Simulation summary

- GeSSe, two-dimensional crystal, parallel bilayer, Se-on-Se stacking: DFT-LDA theoretical band gap 0.00 eV
- Pt₃Sb in No. 139: rSCAN theoretical band gap 0.00 eV
- ordered Ba₀.₅Sr₀.₅Cd₂As₂ in No. 164, 1:1 superlattice: GGA-PBE theoretical band gap 0.15 eV
- MgCdSi2As2P2 in C2, 1 + 1 superlattice: GLLB-SC theoretical band gap 2.41 eV
- PbSi2Ge3 in Imm2: GGA-PBEsol theoretical band gap 0.00 eV
- ordered HfNI₀.₅Br₀.₅, two-dimensional crystal, 180°-twisted bilayer, I-on-N stacking: HSE06@PBE theoretical band gap 1.54 eV
- NbSTe in No. 160: rev-vdW-DF2 theoretical band gap 0.00 eV
- TiPtSe₂Te₂ in No. 156, 1:1 superlattice: GGA-PBE theoretical band gap 0.00 eV
- SnSb₂Se₂Te₂, two-dimensional crystal, 180°-twisted bilayer, Te-on-Se stacking: HSE06@PBE theoretical band gap 0.31 eV
- tungsten ditelluride, two-dimensional crystal, parallel bilayer, Te-on-Te stacking: rev-vdW-DF2 theoretical band gap 1.10 eV
- PbGeSn₂S₂Se₂ in No. 123, 2:2 superlattice: HSE (remark: doubtful: the step to a band edge, which was taken from another method's bands, may not hold here) theoretical band gap 0.00 eV
- ordered Sn₀.₅Ge₀.₅Se₀.₅S₀.₅ in No. 6: DFT-LDA theoretical band gap 0.66 eV
- boron antimonide, two-dimensional crystal, parallel-stacked bilayer, Sb on top of B: rev-vdW-DF2 theoretical band gap 0.23 eV
- La₂SbO₂ in No. 139: MS2 theoretical band gap 0.00 eV; vs experiment: La2SbO2 (anti-ThCr2Si2 type tetragonal, I4/mmm): band gap = 0.17 eV (film, optical absorption)
- Sb2Se2Te, sheet: HSE theoretical band gap 1.08 eV
- molybdenum diselenide, two-dimensional crystal, parallel bilayer, Se-on-Se stacking: PBE+D3(BJ) theoretical band gap 1.38 eV